With r2SCAN+rVV10, we obtain for Mg2PdIn2 [P4/mmm, #123] a cell volume per atom of 20.2 Å³ per atom.
Calculations on V4Be2C5 [P-3m1] with DFT-r2SCAN yield a cell volume per atom of 8.3 Å³ per atom.
Calculations on LiTaO2 [R3m, #160] with DFT-PBEsol yield a cell volume per atom of 9.5 Å³ per atom.
With DFT-r2SCAN, we obtain for BaB2O3F2 [P31m] a cell volume per atom of 10.9 Å³ per atom.
Calculations on RbSb(BF4)F3 [P213] with DFT-r2SCAN yield a cell volume per atom of 16.6 Å³ per atom.
With DFT-r2SCAN, we obtain for Li6SrSi [R-3m] a cell volume per atom of 22.3 Å³ per atom.
With r2SCAN+rVV10, we obtain for Tl4SnTe3 [I4/mcm] a cell volume per atom of 31.9 Å³ per atom. Experimentally, it has a volume of 31.84 Å³/atom (diffraction).
Calculations on Re3AlSi3B2 [Amm2] with DFT-r2SCAN yield a cell volume per atom of 11.6 Å³ per atom.
Calculations on BaZnGe [P63/mmc, #194] with r2SCAN+rVV10 yield a cell volume per atom of 27.2 Å³ per atom. Experiment gives it a volume of 27.68 Å³/atom (diffraction).
Calculations on LaCuS2 [P21/c, #14] with DFT-r2SCAN yield a cell volume per atom of 20.8 Å³ per atom. Experiment gives it a volume of 20.86 Å³/atom (diffraction).
With r2SCAN+rVV10, we obtain for AgGaCl5 [C2, #5] a cell volume per atom of 23.9 Å³ per atom.
With DFT-r2SCAN, we obtain for Na2GeTeO6 [R3, #146] a cell volume per atom of 12.0 Å³ per atom. Experimentally, Na2GeTeO6 (P-31c) has a volume of 11.96 Å³/atom (diffraction).
Calculations on MoTe4Br [P-1, #2] with rev-vdW-DF2 yield a cell volume per atom of 30.2 Å³ per atom.
Calculations on Zr2V12P7 [P-6, #174] with DFT-PBEsol yield a cell volume per atom of 13.1 Å³ per atom.
With r2SCAN+rVV10, we obtain for LaYBiO2 [C2/m] a cell volume per atom of 21.6 Å³ per atom.
With r2SCAN+rVV10, we obtain for SrBi2O4 [C2/m, #12] a cell volume per atom of 17.8 Å³ per atom.
Calculations on InAl2AsTe3 [Pmm2] with DFT-PBE yield a cell volume per atom of 31.8 Å³ per atom.
With DFT-r2SCAN, we obtain for CsLa3O5 [R3m, #160] a cell volume per atom of 20.4 Å³ per atom.
Calculations on Rb2TlSn3F9 [Amm2, #38] with DFT-PBEsol yield a cell volume per atom of 21.8 Å³ per atom.
Calculations on LaGeSi [P-6m2, #187] with DFT (LDA) yield a cell volume per atom of 21.6 Å³ per atom.
Calculations on LiB3O5 (LBO) [I-42d, #122] with r2SCAN+rVV10 yield a cell volume per atom of 12.7 Å³ per atom. Measurements on LiB3O5 (Pna21) find a volume of 9.09 Å³/atom (98 K, diffraction).
With DFT-r2SCAN, we obtain for ScAl3O6 [Cm, #8] a cell volume per atom of 10.3 Å³ per atom.
With DFT-r2SCAN, we obtain for NaCrSe2 [R-3m] a cell volume per atom of 20.7 Å³ per atom. In experiments on it, the volume is 20.50 Å³/atom (300 K, diffraction).
With r2SCAN+rVV10, we obtain for MgSe2O5 (magnesium diselenite) [Pbcn, #60] a cell volume per atom of 13.2 Å³ per atom.
With DFT-r2SCAN, we obtain for CaThNi8B2 [P6/mmm, #191] a cell volume per atom of 12.3 Å³ per atom.
With DFT-r2SCAN, we obtain for YRu2OsB2 [Cmmm] a cell volume per atom of 13.2 Å³ per atom.
With r2SCAN+rVV10, we obtain for B2SeS [R3m] a cell volume per atom of 15.0 Å³ per atom.
Calculations on defect pyrochlore silver metaantimonate with r2SCAN+rVV10 yield a cell volume per atom of 13.5 Å³ per atom. When AgSbO3 (Fd-3m) is measured, the volume is 13.44 Å³/atom (298 K, diffraction).
Calculations on LiPt2Zn [I4/mmm, #139] with DFT-r2SCAN yield a cell volume per atom of 13.3 Å³ per atom.
With DFT-r2SCAN, we obtain for Cs2CdP2O7 [Pnma, #62] a cell volume per atom of 18.9 Å³ per atom.
With DFT-r2SCAN, we obtain for CaBr2O4 [C2/m, #12] a cell volume per atom of 15.9 Å³ per atom.
Calculations on Al2CrO6 [R3m, #160] with DFT-r2SCAN yield a cell volume per atom of 11.5 Å³ per atom.